Q: What does PBE+D3(BJ) give for ordered HfSTe0.5Se0.5 [P-1] (remark: doubtful: it relaxed to a cell whose proportions differ from the given one's by over 8%)?
A: The alloy formation enthalpy from the C2/m parent compounds HfSSe and HfSTe is 5.458 meV/atom.

Task: estimate the LDA result for the (100) surface of α-PbO2-type GeO2 [Pbcn] (8.7 Å film).
Answer: theoretical lowest direct band-gap energy E_dir 1.767 eV
Experimentally, bulk GeO2 (rutile, P42/mnm) has a band gap of 4.68 eV (10 K, optical absorption).

Task: estimate the HSE result for Zr substituting for Y (site 1 of 3) in LaY3O6 [P3m1] (1 in 12) (remark: doubtful).
Answer: net spin magnetization integrated over the cell 1 Bohr magnetons

Task: estimate the PBE+D3 result for an I_Se center (site 1 of 2) in ordered AlTe0.25Se0.5S0.25 [P3m1] (substitution level 1/8) (remark: doubtful: the moment doesn't fit the electron count, so bands are partly filled on this k-mesh).
Answer: net spin magnetization integrated over the cell 0.781 Bohr magnetons and maximum atom-resolved spin moment 0.035 Bohr magnetons

Task: estimate the SevenNet-0+D3(BJ) (machine-learned potential) result for Sc2GeSiO7 [Cm].
Answer: bulk modulus K 140 GPa

Task: estimate the HSE06@PBE result for ordered ZnTe0.75Se0.25 [P-43m].
Answer: theoretical electronic band gap 1.97 eV

Q: What does GGA-PBEsol give for a neutral Co_i center in IrCoSi4 [R-3m] (calculated in a cell of 24 atoms)?
A: The electronic density of states near the Fermi level (within about 0.4 eV) is 0.339 states/eV per atom.

Task: estimate the GGA-PBE result for a neutral V_Pt center (6-fold site) in NiPt3Si4 [I4mm] (calculated in a cell of 32 atoms).
Answer: electronic density of states near the Fermi level (within about 0.4 eV) 0.268 states/eV per atom

Q: What does PBE+D3(BJ) give for an atomically thin sheet of 1T-HfSe2 [P-3m1] (4 ML)?
A: The mean nearest-neighbor separation is 2.671 Å, the vertical distance between the top and bottom atoms is 21.44 Å and the mean spacing of neighbouring layers is 6.086 Å.

Task: estimate the PBE+D3(BJ) result for an atomically thin sheet of NbMoS4 [Cm] (1 ML).
Answer: E_form -0.99 eV atom⁻¹

Q: What does r²SCAN+SOC give for a (111)-oriented surface of alpha′-Ag3In (9.8 Å thin film) (remark: doubtful: it includes the strain energy of another functional's geometry)?
A: The specific surface energy is 0.75 J/m^2.

Q: What does rVV10 give for Ru5Ni [Pmn21] (remark: doubtful: it includes the strain energy of another functional's geometry)?
A: The E_form is 0.07 eV atom⁻¹.

Q: What does GGA-PBE give for CdSb4 [P21/c]?
A: The lattice constant a is 6.223 Å, the b is 6.027 Å, the cell parameter along the c axis is 9.052 Å, the density ρ is 5.864 g/cm^3, the mean nearest-neighbor separation is 2.877 Å and the conventional-cell β is 90.60 degrees.

Task: estimate the LDA result for a (001)-oriented surface of TiSe [Pnma] (15.7 Å thin film).
Answer: work function 4.11 eV

Task: estimate the LDA result for MnP-type PdSi.
Answer: cell volume per atom 14.3 Å³ per atom
Experiment gives it a volume of 14.51 Å³/atom (diffraction).

Q: What does GGA-PBEsol give for MgCu4Sn [F-43m]?
A: The lattice constant a is 6.980 Å.
Experiment gives it a = 7.044 Å (cubic, ordered Cu2Mg (C15) type, X-ray diffraction).

Q: What does GGA-PBE give for wurtzite BeTe [P63mc]?
A: The lattice constant a is 3.990 Å, the cell parameter along the c axis is 6.586 Å, the density ρ is 4.996 g/cm^3, the mean nearest-neighbor separation is 2.449 Å and the minimum distance between any two atoms is 2.449 Å.
As measured, BeTe (zincblende, F-43m) has a density of 5.09 g/cm³ (calculated density).

Task: estimate the HSE06@PBE result for a film with its surfaces parallel to the (110) planes of CdS (slab thickness of about 10 Å).
Answer: theoretical electronic band gap 2.49 eV

Q: What does WC give for a Mn_Cu center in fluorite-type Al2Cu (substitution level 1/8)?
A: The electronic density of states near the Fermi level (within about 0.4 eV) is 0.375 states/eV per atom, the spin polarization near EF is -1.28 %, the net spin magnetization integrated over the cell is 1.663 Bohr magnetons and the maximum atom-resolved spin moment is 1.627 Bohr magnetons.

Q: What does LDA give for IrPt [R-3m]?
A: The lattice constant a is 2.741 Å, the cell parameter along the c axis is 13.28 Å, the density ρ is 22.32 g/cm^3, the mean nearest-neighbor separation is 2.721 Å and the minimum distance between any two atoms is 2.721 Å.

Task: estimate the GGA-PBEsol result for rock-salt AgCl.
Answer: cell volume per atom 20.2 Å³ per atom
When it is measured, the volume is 21.33 Å³/atom (diffraction).

Q: What does mBJ give for Cd2Zn2SnGeO8 [Pmm2]?
A: The theoretical electronic band gap is 2.23 eV.

Task: estimate the WC result for ordered SrBrCl0.5I0.5 [P3m1] (remark: doubtful: it includes the strain energy of another functional's geometry).
Answer: alloy formation enthalpy from the P-6m2 parent compounds Sr2Br3I and Sr2Cl3I 9.328 meV/atom

Task: estimate the GGA-PBE result for HfNb3Al2C2 [P3m1].
Answer: E_form -0.62 eV atom⁻¹